First-principles data

Task: estimate the MN15-L result for ordered Mg₂TiSi₀.₅Ge₀.₅N₄ in Pm.
Answer: hole conductivity effective mass (directional harmonic mean) 1.569 m0

Task: estimate the DFT (PBEsol) result for the (11-20) surface of NbRuGe in P-6m2 (6.4 Å film).
Answer: mean density of states in a window of roughly ±0.2 eV centred on EF 0.997 states/eV per atom

Q: What does MS2 give for YScN₂(001) surface in I4₁/amd (7.0 Å film) (remark: doubtful: it includes the strain energy of another functional's geometry)?
A: The surface energy is 1.2 J/m2.

Task: estimate the MACE-MPA-0 (machine-learned potential) result for ZrN in P-62m.
Answer: mean atomic volume 13 Å3/atom
Measurements on ZrN (Fm-3m) find a volume of 11.99 Å³/atom (diffraction).

Q: What does HSE06 hybrid DFT give for MnAu₂Zn(110) surface in Fm3̄m (6.6 Å film) (remark: doubtful: it includes the strain energy of another functional's geometry)?
A: The surface energy is 0.9 J/m2.

Q: What does DFT (PBEsol) give for a N substitutional on C (NC) (next to 3 Cr and 3 Ti) in TiCr₃C₂Si₂ in P3m1 (1 in 8)?
A: The unit-cell edge length a is 2.892 Å, the unit cell dimension c is 11.94 Å, the average distance from the dopant site to its 6 nearest neighbors is 2.000 Å and the change in cell volume per atom is -0.225 %.

Task: estimate the r²SCAN+rVV10+SOC result for Pd8Au3 in C2/m.
Answer: mean density of states in a window of roughly ±0.4 eV centred on EF 1.336 states/eV per atom

Q: What does r2SCAN meta-GGA give for Tl₅BiSe₄(100) surface in C2/m (8.4 Å film)?
A: The ionisation energy is 4.4 eV.

Task: estimate the r2SCAN meta-GGA result for a Fe substitutional on Mo (FeMo) (next to 2 S and 4 Se) in a sheet of NbMo₃S₄Se₄ (16.7% Fe).
Answer: thickness t measured between outermost atomic centres 3.388 Å, average distance from the dopant site to its 6 nearest neighbors 2.373 Å and relative change in area per atom -2.155 %

Task: estimate the r2SCAN meta-GGA result for the (001) surface of ZnSi2O5 in Cmcm (4.9 Å film).
Answer: ionisation energy 7.4 eV

Q: What does r2SCAN meta-GGA give for a Ni substitutional on Pd (NiPd) in ScCoPdZn in F4̄3m (1 in 8)?
A: The mean density of states in a window of roughly ±0.4 eV centred on EF is 0.461 states/eV per atom.

Task: estimate the r²SCAN+D3(BJ) result for BaAl₂Se₂Te₂ in Cccm (remark: doubtful: it includes the strain energy of another functional's geometry).
Answer: formation energy per atom -1.3 eV/atom

Q: What does BEEF-vdW give for the (11-20) surface of BaRh2In in R-3m (11.5 Å film)?
A: The work function φ is 3.5 eV.

Task: estimate the sX-LDA result for barium zinc oxysulfide(100) surface in Pca2₁ (12.5 Å film).
Answer: calculated energy gap 2.7 eV
Experimentally, bulk BaZnOS (Cmcm) has an optical gap of 3.9 eV (give or take 0.3, at an unstated temperature, by diffuse-reflectance spectroscopy).

Task: estimate the DFT-LDA result for a neutral O monovacancy (VO) in iridium(IV) oxide in P4₂/mnm (24-atom cell).
Answer: mean density of states in a window of roughly ±0.4 eV centred on EF 0.486 states/eV per atom

Task: estimate the PBEsol+DMFT result for L21 MnCu₂In(110) surface (4.3 Å film).
Answer: max. long-lived d moment (PM state) 3.863 μ_B and max. d-shell μ_inst 3.936 μ_B

Q: What does DSH give for Zr substituting for V in Ca2VO3 in C2/m (1 in 8)?
A: The calculated largest Eg near the Fermi energy is 1.773 eV, the calculated E_gap (HOMO-LUMO) is 1.348 eV, the M_tot per cell is 1 μ_B and the largest local spin magnetic moment μ_spin is 2.469 μ_B.

Q: What does mBEEF give for Sr2SiGeS6 in Fm-3m?
A: The formation energy per atom is -0.9 eV/atom.

Q: What does DFT (PBEsol) give for a Zr substitutional on Mo (ZrMo) in molybdenum diphosphide in Cmc2₁ (1 in 12)?
A: The mean density of states in a window of roughly ±0.4 eV centred on EF is 0.219 states/eV per atom.

Q: What does SevenNet-l3i5 (machine-learned potential) give for Sc₈Ir₂CuAu₃In₂ in Pm?
A: The bulk modulus B is 90 GPa.

Q: What does r2SCAN meta-GGA give for Ni₅Ge(100) surface in C2/m (3.7 Å film)?
A: The mean density of states in a window of roughly ±0.2 eV centred on EF is 0.881 states/eV per atom, the spin polarization P close to the Fermi level is -67.50 % and the largest local spin magnetic moment μ_spin is 0.615 μ_B.

Q: What does SCAN+rVV10 give for CsRh₂As₂(101) surface in I4/mmm (7.7 Å film)?
A: The mean density of states in a window of roughly ±0.2 eV centred on EF is 0.700 states/eV per atom.

Q: What does r²SCAN+rVV10 give for an Au substitutional on Fe (AuFe) (next to 8 Fe) in triiron aluminide in Fm3̄m (1 in 24)?
A: The mean density of states in a window of roughly ±0.4 eV centred on EF is 0.774 states/eV per atom, the spin polarization P close to the Fermi level is -55.85 % and the largest local spin magnetic moment μ_spin is 2.671 μ_B.

Q: What does HSE06 hybrid DFT give for Ba₂Sc₂Sb₂P in I4/mmm?
A: The mean density of states in a window of roughly ±0.4 eV centred on EF is 0.734 states/eV per atom.